Simulation summary

La2Rh3Ni (space group R-3m) by DFT-PBEsol => unit-cell edge length a 5.404 Å, cell length c 12.45 Å, density ρ 10.20 g/cm3, average nearest-neighbor distance 2.733 Å, average distance from Rh to its 12 nearest neighbors 2.878 Å
Cs2ZrCl6 (space group P-3m1), +1.5% uniaxial strain along [1-100] by r2SCAN+D3(BJ)+SOC => calculated lowest direct bandgap 4.054 eV; vs lab value: Cs2ZrCl6 (Fm-3m): optical gap 4.77 eV (nanostructure, UV-visible absorption onset)
zinc-blende ZnS (space group No. 216), uniaxial [110] strain of +3% by PET-MAD-S 1.6 (machine-learned potential) => average volume per atom 20 Å³/atom; vs lab value: unstrained ZnS (F-43m): volume 19.09 Å³/atom (diffraction)
As3 Ge4 P1 Se4 (space group No. 1) by r2SCAN+D3(BJ) => direction-averaged hole mass mh (harmonic mean) 0.470 m_0, max. Γ phonon freq. (computed cell) 340.1 1/cm, ΔE_mix vs. C2/m GeAsSe and C2/m GePSe 3.064 meV/atom